Simulation summary

InVTe3 (Pnma) by r²SCAN+rVV10 => V/N 29.5 Å^3/atom
vanadium ditelluride (VTe$_2$) (C2/m, #12) by r²SCAN+rVV10 => V/N 25.9 Å^3/atom [expt.: volume 24.47 Å³/atom (diffraction)]